crystal & space group & case & method & remark & result & expt. \\
\hline
Ni2Cu2N & P4/mmm, no. 123 & [110] axis strained uniaxially by -0.8% & PBE & - & largest on-site spin moment 0.265 μB & - \\
Ca4Pd4NiAs5 & Cmcm & - & PBE & - & largest on-site spin moment 0.000 μB & - \\
Fe3V2Sn3 & Ibam, no. 72 & - & PBE & - & largest on-site spin moment 2.350 μB & - \\
Gd2Au2Al6Si3 & I4mm, no. 107 & - & PBE+U & - & largest on-site spin moment 6.960 μB & - \\
Na4IrO4 & I4/m, no. 87 & [110] axis strained uniaxially by -3.6% & HSE06 & - & largest on-site spin moment 1.738 μB & - \\
NiI2 & C2/m & -2.4% uniaxial strain along [100], other dimensions held & rVV10 & - & largest on-site spin moment 1.242 μB; strain energy 3.995 meV per atom; σ_uniaxial (tensile > 0) -1.847 GPa & unstrained NiI2 (C2/m): ordered moment = 1.6 μB (for Ni, 4.2 K) \\
cubic elpasolite K2NaCrF6 & - & - & rSCAN & - & largest on-site spin moment 2.821 μB & - \\
Ti5FeSn3 & P63/mcm, no. 193 & - & PBE & - & largest on-site spin moment 0.020 μB & - \\
vanadium ditelluride & - & freestanding sheet, +2.25% in-plane uniaxial strain perpendicular to the shortest lattice vector, other dimensions fixed & LDA & - & largest on-site spin moment 0.644 μB & - \\
KAgFeO2 & Cccm, no. 66 & - & r2SCAN & - & largest on-site spin moment 3.790 μB & - \\
Mn2BiCl & P3m1, no. 156 & P = 1.5 GPa & PBE & doubtful: differences from other cells or methods may come from unequal k-meshes, smearings or other settings & largest on-site spin moment 4.047 μB & - \\
Cs2Mn2Ge2O7 & P-31m, no. 162 & - & PBE+U & - & largest on-site spin moment 4.630 μB & - \\
GdZnPO & R-3m, no. 166 & [1-100] axis strained uniaxially by +0.5% & PBE & - & largest on-site spin moment 6.876 μB & - \\
Li3CuV4O12 & C2 & - & PBE+U & - & largest on-site spin moment 0.000 μB & - \\
Cs5Co2FeO6 & I-42d & - & PBE+U & - & largest on-site spin moment 4.080 μB & - \\
Sc2MnSe4 & Fd-3m & -4.5% uniaxial strain along [001] & r2SCAN & - & largest on-site spin moment 4.337 μB & unstrained Sc2MnSe4 (Fd-3m): ordered moment = 3.57 μB (for Mn, 1.25 K, neutron powder diffraction) \\
half-Heusler TbNiSb & F-43m, no. 216 & - & r2SCAN & - & largest on-site spin moment 6.012 μB & - \\
LaReFeSi2 & Imma & - & PBE & - & largest on-site spin moment 0.330 μB & - \\
Rb2KCrF6 & Fm-3m, no. 225 & - & revPBE & - & largest on-site spin moment 2.727 μB & - \\
MgMn7O12 & R-3 & - & PBE+U & - & largest on-site spin moment 4.000 μB & - \\
Pt3Fe & Pm-3m, no. 221 & using the Ni3Fe cell parameters & PBE & - & largest on-site spin moment 2.408 μB; Poisson's ratio (Voigt–Reuss–Hill average) 0.350; longitudinal sound velocity vl (polycrystalline) 6.973 km/s; S-wave velocity of the polycrystalline material 3.352 km/s; Debye characteristic temperature from elastic data 503.0 K & unstrained Pt3Fe (phase not stated): ordered moment = 3.3 μB (for Fe) \\
InFeO3 & R-3, no. 148 & - & WC & - & largest on-site spin moment 3.846 μB & - \\
cobalt gallate & Fd-3m, no. 227 & - & TASK & - & largest on-site spin moment 2.632 μB & - \\
CdMnTe2 & Cm, no. 8 & [010] axis strained uniaxially by +1.5% & PBEsol & - & largest on-site spin moment 4.011 μB; strain energy 0.798 meV per atom; σ_uniaxial (tensile > 0) 0.568 GPa & - \\